DFT results

With HSE06, we obtain for a (001)-oriented surface of ZrS2 (zirconium disulfide) (space group Fd-3m, no. 227) (film thickness 7.7 Å) a calculated lowest direct band-gap energy E_dir of 1.440 eV. Calculations on LaCoN3 (lanthanum cobalt nitride) (space group C2/m, no. 12) with HISS yield a calculated lowest direct band-gap energy E_dir of 2.163 eV. With HISS, we obtain for a (001) surface slab of Br1 Sb1 Sr2 (≈10-Å-thick layer, film plane {100} in the underlying cubic frame, outermost Sb exchanged for P) a calculated lowest direct band-gap energy E_dir of 1.936 eV. With GW (G0W0@r2SCAN), we obtain for IrAsTe (space group P21/c) a calculated lowest direct band-gap energy E_dir of 1.469 eV. With HISS+SOC, we obtain for a 2D slab of UO2F2 (uranyl fluoride) (space group R-3m, no. 166) (1-layer-thick film) a calculated lowest direct band-gap energy E_dir of 6.046 eV. Calculations on a (010)-oriented surface of Be2ZnTe3 (beryllium zinc telluride) (space group Cc, no. 9) (film thickness 18.3 Å) with HSE06 yield a calculated lowest direct band-gap energy E_dir of 2.864 eV. Calculations on a 2D slab of C2 F6 Mg1 O6 S2 (space group R-3, no. 148) (2 monolayers) with vdW-DF2 yield a calculated lowest direct band-gap energy E_dir of 7.391 eV. Calculations on a (100)-oriented surface of shcherbinaite (vanadium pentoxide) (film thickness 8.8 Å) with SG4 yield a calculated lowest direct band-gap energy E_dir of 1.528 eV. Measurements on bulk V2O5 (Pmmn) find a smallest direct gap of 2.3 eV (powder, diffuse reflectance). Calculations on the ordered Hg0.2Zn0.8S0.8Se0.2(100) surface (space group Imm2, no. 44) (film thickness 7.8 Å) with MS0 yield a calculated lowest direct band-gap energy E_dir of 1.800 eV. Calculations on a sheet of Sn2InSbTe5 (space group Cmc21) (2 layers) with r2SCAN+rVV10 yield a calculated lowest direct band-gap energy E_dir of 0.949 eV. With HSE06, we obtain for the (100) surface of In2Ga2S5Se (space group C2) (13.9 Å film) (remark: doubtful: the cells may differ in a second way, such as a distortion that only some of them made, so their differences needn't come from the stated change) a calculated lowest direct band-gap energy E_dir of 1.877 eV. With HSE12, we obtain for the Br2 Sr2 Te1(11-20) surface (space group P-3m1, no. 164) (film thickness 9.5 Å) a calculated lowest direct band-gap energy E_dir of 3.861 eV. With LDA, we obtain for In2PbF4 (indium lead fluoride) (space group I4/mmm, no. 139) a calculated lowest direct band-gap energy E_dir of 1.859 eV. Calculations on the Br1 Li1 O2 Po1(001) surface (space group P21/m, no. 11) (film thickness 14.3 Å) with r2SCAN+D3(BJ)-ATM yield a calculated lowest direct band-gap energy E_dir of 2.147 eV. Calculations on the (100) surface of K2PtH4 (space group P42/mnm) (11.1 Å film) with LDA yield a calculated lowest direct band-gap energy E_dir of 2.949 eV. Calculations on a (100)-oriented surface of Li2RaSnSe4 (lithium radium tin selenide) (space group I-42m, no. 121) (film thickness 3.6 Å) with HSE06 yield a calculated lowest direct band-gap energy E_dir of 2.761 eV. Calculations on As1 Cl1 Se1 (space group P63mc, no. 186) with r2SCAN+D3(BJ) yield a calculated lowest direct band-gap energy E_dir of 1.393 eV. Calculations on the Ga4 Hg1 Sb4 Te1(11-20) surface (space group R3m, no. 160) (film thickness 8.7 Å) with HSE06 yield a calculated lowest direct band-gap energy E_dir of 1.510 eV. Calculations on a (11-20)-oriented surface of AgCuF6 (silver copper fluoride) (space group R-3, no. 148) (film thickness 5.2 Å) with HISS yield a calculated lowest direct band-gap energy E_dir of 2.892 eV and a largest on-site spin moment of 0.087 μB. With r2SCAN+SOC, we obtain for a (100)-oriented surface of CsCuS (cesium copper sulfide) (space group Cmcm, no. 63) (film thickness 7.9 Å) a calculated lowest direct band-gap energy E_dir of 0.711 eV. Calculations on a (001)-oriented surface of SrPO3F (strontium monofluorophosphate) (space group P21/c, no. 14) (film thickness 10.3 Å) with HSEsol yield a calculated lowest direct band-gap energy E_dir of 6.617 eV. With WC, we obtain for the (010) surface of Ga5NPAs3 (space group Cm) (7.6 Å film) a calculated lowest direct band-gap energy E_dir of 1.414 eV. Calculations on the Ag2 Ge1 S1 Te2(010) surface (space group Cmc21, no. 36) (film thickness 3.6 Å) with HSE06 yield a calculated lowest direct band-gap energy E_dir of 2.283 eV. With HSE06, we obtain for a (100)-oriented surface of ScAgSe2 (scandium silver selenide) (space group P212121, no. 19) (film thickness 9.9 Å) a calculated lowest direct band-gap energy E_dir of 1.859 eV. With PBEsol, we obtain for Sc6AlN7 (space group C2/m) (remark: doubtful: the gap is so narrow that the bands may be crossed or inverted) a calculated lowest direct band-gap energy E_dir of 0.657 eV. Calculations on the (11-20) surface of SrPtTeO6 (space group P312) (10.5 Å film) with TM yield a calculated lowest direct band-gap energy E_dir of 0.848 eV. Calculations on a (010)-oriented surface of ScAgF4 (scandium silver fluoride) (space group P21/c, no. 14) (film thickness 7.8 Å) with HISS yield a calculated lowest direct band-gap energy E_dir of 5.272 eV. Calculations on a (110)-oriented surface of RbAg3Te2 (rubidium silver telluride) (space group C2/m, no. 12) (film thickness 13.0 Å) with TM yield a calculated lowest direct band-gap energy E_dir of 0.890 eV. With HSE06, we obtain for the (010) surface of In2Al3As5 (space group Cm) (6.2 Å film) a calculated lowest direct band-gap energy E_dir of 1.311 eV. With HISS, we obtain for a (110)-oriented surface of RbSb2 (rubidium antimonide) (space group C2/m, no. 12) (film thickness 4.0 Å) (remark: doubtful: the k-mesh, or the interpolation on it, may be too coarse) a calculated lowest direct band-gap energy E_dir of 0.182 eV. Calculations on the (001) surface of BaSnO3 (space group C2/c) (11.0 Å film) with HSE06 yield a calculated lowest direct band-gap energy E_dir of 3.398 eV. Experimentally, bulk BaSnO3 (cubic perovskite, Pm-3m) has a smallest direct gap of 3.1 eV (single crystal, optical transmission). With HISS, we obtain for the (001) surface of BaTiS4 (space group C2/c) (11.1 Å film) a calculated lowest direct band-gap energy E_dir of 2.831 eV.